ordered Sn₀.₆₂₅Ge₀.₃₇₅O [Cm] was studied in rVV10, where its heat of formation equals -1.35 eV per atom.
Within revPBE, NbWV₂O₈ [P2/m] (+1% [100] uniaxial strain) is found to have a magnetic moment of 0.34 μ_B/atom.
Within PET-OMat-S (machine-learned potential), CrCoSb4 [P2/m] is found to have a compression modulus of 58 GPa.
ZrTi₃NbN₅ [I4mm] ((001) in-plane biaxial strain of +1.2%) was studied in r2SCAN, where its ε⊥ (normal to the (001) plane) equals -0.538 %.
Within PBE, L12 TiPd₃ [Pm3̄m] (at the lattice parameters of FePd₃) is found to have an avg. NN distance rNN of 2.749 Å and an avg. NN distance at the Ti site (12 neighbors) of 2.749 Å.
Within PBEsol, Ta₃VO₁₀ [Pm] (P = 8 GPa) is found to have an electron band mass of 0.72 m0.
Within SevenNet-0 (machine-learned potential), NaBiF₆ [R3̄] is found to have a heat of formation of -2.13 eV per atom.
Within PW91, CsCl-type LiAu (ε_biax = +3% in the (111) plane, all other strains zero) is found to have a calculated bandgap of 0.00 eV.
Ge3Si2 [R3m] (+3% biaxial strain in the (100) plane) was studied in PBEsol, where its c lattice constant equals 49.76 Å, its density ρ equals 4.005 g cm⁻³, its avg. NN distance rNN equals 2.425 Å, its shortest Si–neighbor distance in the first coordination shell equals 2.395 Å, its longest Si bond length in the first coordination shell equals 2.468 Å and its ε⊥ (normal to the (100) plane) equals -1.466 %.
Within r2SCAN, A-type Y₂O₃ [P3̄m1] is found to have a volume per atom of 13.5 Å3/atom. In the lab, Y2O3 (Ia-3) shows a volume of 14.81 Å³/atom (diffraction).
NbNiGe₂Si₂ [C2] (P = 20 GPa) was studied in r2SCAN, where its density of states N(E) averaged over approximately EF ± 0.2 eV equals 0.589 states/eV per atom.
Ba2Ti2N3F3 [Cm] (+2.4% biaxial strain in the (010) plane) was studied in PBE, where its density of states N(E) averaged over approximately EF ± 0.2 eV equals 0.255 states/eV per atom, its strain energy Es equals 6.716 meV/atom and its average in-plane stress (σxx + σyy)/2 (tensile > 0) equals 2.913 GPa.
Cu2Mn2AsBi [P4mm] was studied in PBEsol, where its heat of formation equals 0.24 eV per atom.
Within MACE-MPA-0 (machine-learned potential), Sc₂TeO₆ [R3̄] (remark: without LO-TO splitting) is found to have a highest phonon wavenumber at q = 0 (without LO–TO splitting) of 781 cm-1.
Within PBE, Co₄ZrC₄ [P4₂/nmc] is found to have a unit-cell edge length a of 4.761 Å and a c lattice constant of 7.049 Å.
inverse perovskite Ca₃PbO was studied in SevenNet-0 (machine-learned potential), where its heat of formation equals -1.57 eV per atom.
BiTeCl [P6₃mc] (+1.5% [0001] uniaxial strain) was studied in r2SCAN+D3(BJ), where its volume per atom equals 33.5 Å3/atom.
Within r2SCAN, a 2D slab of CdI₂ (ε_biax = +2% in plane) is found to have an electron band mass of 0.50 m0.
Within PBE+D4, ordered AlSe₀.₅S₀.₅ [P6̄m2] is found to have an electron band mass of 0.74 m0.
Within PBEsol, CdSi2 [R-3m] is found to have a calculated bandgap of 0.00 eV.
Within PBEsol, GaAlO₃ [R3c] ((101̄0) in-plane biaxial strain of -0.75%) is found to have a strain energy Es of 1.539 meV/atom and an average in-plane stress (σxx + σyy)/2 (tensile > 0) of -3.280 GPa.
Cd₂Hg₃S₃Se₂ [R3m] was studied in Stillinger-Weber (force field), where its elastic modulus C44 equals 24.00 GPa.
FeCo₂Ni₄Au [Pmm2] ((100) in-plane biaxial strain of +2%) was studied in PBEsol, where its longest Ni bond length in the first coordination shell equals 2.690 Å and its ε⊥ (normal to the (100) plane) equals -2.405 %.
SrFeCrF₇ [C2/c] was studied in r2SCAN, where its magnetic moment equals 0.00 μ_B/atom.